When the (001) surface of BiS2 in C2/m (22.0 Å film) is calculated with PBE0@PBE, the theoretical minimum direct band gap is 2.707 eV.
When the (0001) surface of β-trisilicon tetranitride (d_slab = 7.3 Å) is calculated with PBE0@PBE, the theoretical minimum direct band gap is 4.089 eV. Measurements on bulk Si3N4 (Fd-3m) find a band gap of 4.85 eV (powder, soft X-ray emission and absorption).
When the (100) surface of ordered Sn0.5Ge0.5 in Pmm2 (H-terminated 6.6 Å slab) is calculated with GGA-PBEsol, the theoretical minimum direct band gap is 0.923 eV.
When the (001) surface of stannic sulfide in Fd-3m (d_slab = 10.5 Å) is calculated with r²SCAN, the theoretical minimum direct band gap is 1.228 eV. Experimentally, bulk SnS2 (CdI2 type, P-3m1) has a smallest direct gap of 2.88 eV (single crystal, forbidden direct transitions, optical absorption).
We ran HSE06@PBE on magnesium silicon nitride in R-3m and found that its theoretical minimum direct band gap is 6.729 eV. Experiment gives MgSiN2 (Pna21) a smallest direct gap of 6.35 eV (film, optical transmittance).
We ran HSE06 on GeBiSbTe4 in R3m and found that its theoretical minimum direct band gap is 0.523 eV. Experimentally, GeBiSbTe4 (trigonal, R-3m) has a band gap of 0.2 eV.
We ran r²SCAN on the (11-20) surface of ordered AlP0.75As0.25 in R3m (d_slab = 9.8 Å) and found that its theoretical minimum direct band gap is 1.459 eV.
When the (010) surface of HfO2 in Pca21 (10.1 Å film) is calculated with GGA-PBE, the theoretical minimum direct band gap is 3.634 eV. In experiments on bulk HfO2 (phase not stated), the smallest direct gap is 5.9 eV.
We ran GGA-PBE on the (010) surface of ordered K0.5Li0.5AuS in Amm2 (d_slab = 14.7 Å) (remark: doubtful: the cells may differ in a second way, such as a distortion that only some of them made, so their differences needn't come from the stated change) and found that its theoretical minimum direct band gap is 1.630 eV.
When the (0001) surface of alpha-gallium sesquioxide in R-3c (d_slab = 11.2 Å) is calculated with HSE06@PBE, the theoretical minimum direct band gap is 4.580 eV. In experiments on bulk Ga2O3 (corundum, R-3c), the smallest direct gap is 5.32 eV.
We ran HSE06@PBE on the (11-20) surface of MgZnSe2 in P3m1 (4.1 Å film) and found that its theoretical minimum direct band gap is 3.808 eV.
We ran HSE06 on the (11-20) surface of YInTeSe in R3m (d_slab = 4.2 Å) and found that its theoretical minimum direct band gap is 2.333 eV.
When cadmium dichloride in Pnnm is calculated with HSE06, the theoretical minimum direct band gap is 3.889 eV. Experiment gives CdCl2 (R-3m) a band gap of 6.4 eV (single crystal, near-normal-incidence reflectance).
We ran GLLB-SC on the (110) surface of zinc-blende Si0.5Ge0.5 in F-43m (H-terminated 11.9 Å slab) and found that its theoretical minimum direct band gap is 1.606 eV.
When the (010) surface of Al6As3SbP2 in Cm (d_slab = 18.1 Å) is calculated with HSE06@PBE, the theoretical minimum direct band gap is 1.787 eV.
When the (11-20) surface of ordered Cd0.6Hg0.4S0.6Se0.4 in R3m (d_slab = 8.6 Å) is calculated with PBE+D3(BJ), the theoretical minimum direct band gap is 1.224 eV.
When the (010) surface of Al2GeSiO7 in Cm (d_slab = 7.9 Å) is calculated with HSE06@PBE, the theoretical minimum direct band gap is 4.812 eV.
When a (001) film of dibarium stannate (thickness of about 13 Å, with substitution of the outermost Ba by Pb) is calculated with HSE06@PBE, the theoretical minimum direct band gap is 4.145 eV.
We ran GGA-PBE on the (11-20) surface of ordered LiCl0.5Br0.5 in P3m1 (d_slab = 16.0 Å) and found that its theoretical minimum direct band gap is 5.296 eV.
We ran GGA-PBEsol on the (11-20) surface of ZnHgSeTe in R3m (4.3 Å film) and found that its theoretical minimum direct band gap is 1.808 eV.
When AgInI4 in P2/m is calculated with HSE06, the theoretical minimum direct band gap is 1.728 eV.
When YIn2N3 in Immm is calculated with GGA-PBE, the theoretical minimum direct band gap is 0.472 eV.
When the (010) surface of ordered Sn0.5Ge0.5O2 in Cmmm (d_slab = 6.6 Å) is calculated with HSE06@PBE, the theoretical minimum direct band gap is 2.892 eV.
We ran r²SCAN on NbN in I41md and found that its theoretical minimum direct band gap is 0.842 eV.
When a (100) film of SnGeSiN4 (about 14 Å thick (on the ordered crystal's own axes), with Hf for the outermost Sn) is calculated with r²SCAN (remark: doubtful: the gap is so narrow that the bands may be crossed or inverted), the theoretical minimum direct band gap is 0.042 eV.
We ran HSE06 on the (110) surface of rock-salt SnTe in Fm-3m (9.1 Å film) and found that its theoretical minimum direct band gap is 0.991 eV. In experiments on bulk SnTe (NaCl type, Fm-3m), the band gap is 0.18 eV (300 K).
When a sheet of ordered GaTe0.25Se0.25S0.5 in Cm (1L nanosheet) is calculated with LDA, the theoretical minimum direct band gap is 1.278 eV.
When the (110) surface of PbSn4Se5 in I4/mmm (d_slab = 12.0 Å) is calculated with LDA, the theoretical minimum direct band gap is 0.409 eV.
When a sheet of 4H-gallium monoselenide (N = 2 layers) is calculated with HSE06@PBE, the theoretical minimum direct band gap is 2.253 eV. In the lab, GaSe (P63mc) shows a band gap of 3.0 eV (film, 2 layers, 77 K, scanning tunnelling spectroscopy).
We ran HSE06@PBE on the (11-20) surface of ordered Ga0.75Al0.25N in P3m1 (d_slab = 7.9 Å) and found that its theoretical minimum direct band gap is 3.200 eV. Experiment gives Ga0.75Al0.25N (alloy, P63mc) a band gap of 3.95 eV (film, 106 nm, 300 K, spectroscopic ellipsometry).
When the (010) surface of Ge2BiSbTe5 in Cm (d_slab = 6.2 Å) is calculated with GGA-PBE, the theoretical minimum direct band gap is 0.862 eV.
We ran HSE06 on the (110) surface of germanium disulphide-II (d_slab = 9.8 Å) and found that its theoretical minimum direct band gap is 3.086 eV.